BiO2 (bismuth tetroxide) [#15], uniaxial strain ε = +1% along [001]; HISS; theoretical band-gap energy 3.22 eV [observed: unstrained BiO2 (C2/c): optical gap = 2.0 eV (at an unstated temperature)]
CuAl2-type Ta2Ni [#140], -3% (001) biaxial strain; PBEsol; theoretical band-gap energy 0.00 eV [observed: unstrained Ta2Ni (C16, I4/mcm): band gap = 0 eV (a metal, no gap)]
ZrWCoSi2 [#119], +1.5% (110) biaxial strain; HSE06; theoretical band-gap energy 0.00 eV
BaAg2SnS2Se2 [#5], biaxially strained by +2% in the (001) plane, cell otherwise fixed; HSE06; theoretical band-gap energy 1.29 eV